monoclinic Co6 Ir1 Rh3 Ru4 (Pm); DFT-PBEsol; calculated electronic band gap 0.00 eV
orthorhombic Ga1 Si3 Ti2 (010) surface (Amm2), 7.1 Å film; DFT-r2SCAN; electron work function 4.04 eV
trigonal B3 In1 N4 (P3m1); DFT-HSE06; mean atomic volume 7.9 Å^3/atom
orthorhombic Ni2 Ta1 (Fmmm); DFT-HSE06; mean atomic volume 12.9 Å^3/atom; vs experiment: Ni2 Ta1 (I4/mmm): volume = 13.23 Å³/atom (diffraction)
Sc2Al (P63/mmc), In substituting for Al, 25% In; DFT-r2SCAN; cell length a 4.930 Å; lattice parameter c 6.205 Å; mean dopant-site bond length (CN = 11) 3.132 Å; ΔV<sub>atom</sub>/V<sub>atom</sub> 2.195 %
trigonal S1 Se3 Sn1 Ta1 (P3m1), Cl<sub>S</sub>, 1 in 4; r2SCAN+D3(BJ) (remark: doubtful: the average over energy may be far from the value at the Fermi level itself, and can even change the other way); N(E) within ~0.4 eV of E<sub>F</sub> 0.279 states/eV per atom
Cu2CrS4, sheet; DFT-PBEsol; ionisation energy 5.38 eV
monoclinic Ba2 N3 Nb1 (001) surface (C2/c), 19.7 Å film; r2SCAN+D3(BJ); calculated electronic band gap 2.12 eV
tetragonal Au1 Ba1 Ni1 P1 (P4/nmm); PET-OMat-S (machine-learned potential); mean atomic volume 22.2 Å^3/atom
hexagonal B4 C4 La1 (P-6m2); optPBE-vdW; mean atomic volume 13.1 Å^3/atom
tetragonal Cu1 Pt1 (001) surface (I4<sub>1</sub>/amd), 20.9 Å film; DFT-HSE06; calculated electronic band gap 0.00 eV
hexagonal As2 La2 Pd1 (P6<sub>3</sub>/mmc), La<sub>Pd</sub><sup>0</sup>, 30-atom cell, from the pure elements; N12 (remark: doubtful: it includes the strain energy of another functional's geometry); defect formation enthalpy ΔH<sub>f</sub> 2.05 eV
V3Co7 (C2/m), (100) surface, 6.2 Å film; PBEsol+SOC (remark: doubtful); electron work function 4.01 eV
alpha-BIBO; SevenNet-0 (machine-learned potential) (remark: doubtful: it relaxed to a cell whose proportions differ from the given one's by over 8%); E<sub>form</sub> -2.21 eV/atom
trigonal Ca3 Cu2 P4 Zn2 (P-3m1); HISS; calculated largest gap near E<sub>F</sub> 1.022 eV; calculated E<sub>LUMO</sub> − E<sub>HOMO</sub> 1.022 eV
tetragonal Pb1 Se5 Sr4 (100) surface (I4/m), 14.7 Å film; BEEF-vdW (remark: doubtful: it includes the strain energy of another functional's geometry); surface energy γ 0.51 J m⁻²
trigonal As3 In8 P5 (P3m1), V<sub>As</sub><sup>0</sup> (site 2 of 3), 48-atom cell, from the pure elements; MACE-MPA-0 (machine-learned potential); defect formation enthalpy ΔH<sub>f</sub> 1.95 eV
Ca1 O6 S2, 2D slab; DFT-PBEsol; electron affinity χ 2.30 eV
MnCo5 (P4/mmm), (110) surface, 3.4 Å film; DFT-HSE06; net magnetic moment μ 2.32 μB per atom
rhombohedral Ru3 Te6 V1 (R-3); DFT-r2SCAN; C<sub>33</sub> 126.5 GPa; C<sub>44</sub> 62.78 GPa; highest Γ-point phonon frequency of the simulation cell 222.8 cm⁻¹; VRH Poisson's ratio 0.240; polycrystalline longitudinal sound velocity 4.335 km/s; transverse elastic wave velocity in the polycrystal 2.535 km/s
orthorhombic Cu3 O5 Sr2 (Cmmm); BLYP (remark: doubtful: it includes the strain energy of another functional's geometry); E<sub>form</sub> -1.63 eV/atom
NiCuIn4, (101) film, about 7 Å thick ({111} on the underlying cubic axes), with Al for the outermost In; DFT-HSE06; calculated electronic band gap 0.00 eV
tetragonal C5 Hf1 Zr4 (110) surface (I4/mmm), 9.3 Å film; DFT-r2SCAN; N(E) within ~0.2 eV of E<sub>F</sub> 0.138 states/eV per atom
cubic perovskite KUO<sub>3</sub>; DFT-HSE06; mean atomic volume 15.8 Å^3/atom
tetragonal Ag4 Sc5 Zn1 (110) surface (P4/mmm), 9.5 Å film; r2SCAN+D3(BJ); electron work function 3.72 eV
orthorhombic Pd1 Pt1 Ti1 (Pnma), V<sub>Pt</sub><sup>0</sup>, 24-atom cell, from the pure elements; DFT-r2SCAN; defect formation enthalpy ΔH<sub>f</sub> 2.71 eV
orthorhombic Al1 As1 Ga1 Sb1 (010) surface (Pmm2), 18.8 Å film; DFT-HSE06; calculated E<sub>g</sub> (direct) 1.481 eV
orthorhombic Ag1 Al4 Ca2 Ga3 (C222), Ge<sub>Ga</sub> (4-fold site), 1 in 9; DFT-r2SCAN; cell length a 6.030 Å; length of lattice vector b 6.022 Å; lattice parameter c 11.02 Å; mean dopant-site bond length (CN = 4) 2.596 Å; ΔV<sub>atom</sub>/V<sub>atom</sub> 0.239 %
Cs4 H5 K1, thin (11-20)-oriented layer, about 9 Å thick (on the ordered crystal's own axes), with Li for the outermost Cs; DFT-PBEsol; calculated E<sub>g</sub> (direct) 3.021 eV
orthorhombic Co1 Ru1 Ta1 Ti1 (Pmmm); TM; N(E) within ~0.4 eV of E<sub>F</sub> 0.583 states/eV per atom; degree of spin polarisation around E<sub>F</sub> 41.44 %; largest on-site spin moment 1.433 μB
orthorhombic Au1 Ca4 N2 Sn1 (Amm2); DFT-HSE06 (remark: doubtful: it includes the strain energy of another functional's geometry); E<sub>form</sub> -0.72 eV/atom
Au3Al2 (Pnma), Cu substituting for Au (next to 6 Al and 4 Au), 1 in 24; DFT-PBEsol; substitution energy E<sub>sub</sub> 0.63 eV